Zr2NiZnGe2 (space group Immm, No. 71) by SevenNet-l3i5 (machine-learned potential) => enthalpy of formation -0.68 eV per atom
In2Ga2Se3Te (space group Pm), sheet, 1 layer by PBE+D3(BJ) => enthalpy of formation -0.38 eV per atom
ordered Hf0.25Zr0.75O2 (space group C2/m, No. 12) by SevenNet-l3i5 (machine-learned potential) => enthalpy of formation -3.35 eV per atom
Ge2Sb2SeSTe3 (space group Cm, No. 8) by GGA-PBEsol => enthalpy of formation -0.10 eV per atom
Pt4GeSi3 (space group Pm) by PET-OMAD-S (machine-learned potential) => enthalpy of formation -0.68 eV per atom
W2MoO9 (space group Cmmm, No. 65) by DFT-LDA (remark: doubtful: it includes the strain energy of another functional's geometry) => enthalpy of formation -2.35 eV per atom
ordered Bi2S1.5Te1.5 (space group C2/m, No. 12) by r2SCAN+D4 (remark: doubtful: it includes the strain energy of another functional's geometry) => enthalpy of formation -0.34 eV per atom
TaRhS4, nanosheet by GGA-PBE => enthalpy of formation -0.80 eV per atom
ordered Hg0.25Mg0.625Zn0.125S0.5Se0.5 (space group Imm2, No. 44) by MACE-MPA-0 (machine-learned potential) => enthalpy of formation -0.95 eV per atom
SnGeSe2S2 (space group C2) by PET-OMat-S (machine-learned potential) => enthalpy of formation -0.31 eV per atom
BN (space group P-6m2, No. 187), nanosheet, 1 layer by rev-vdW-DF2 => enthalpy of formation -1.30 eV per atom
Ta2NbV3N6 (space group P-6, No. 174) by WC (remark: doubtful: it includes the strain energy of another functional's geometry) => enthalpy of formation -1.26 eV per atom
Pt6GeSi2 (space group P-6) by optB88-vdW => enthalpy of formation -0.41 eV per atom
TiFe (space group Pm-3m, No. 221) by GGA-PBEsol => enthalpy of formation -0.48 eV per atom [experimental value: formation enthalpy -45 kJ/mol (298 K, solution calorimetry in liquid Al)]
PtIrPd2Ge2Si2 (space group Pm, No. 6) by PW91 => enthalpy of formation -0.47 eV per atom
2H-WTe2 (space group P63/mmc, No. 194), nanosheet, 1 layer by rev-vdW-DF2 => enthalpy of formation 0.02 eV per atom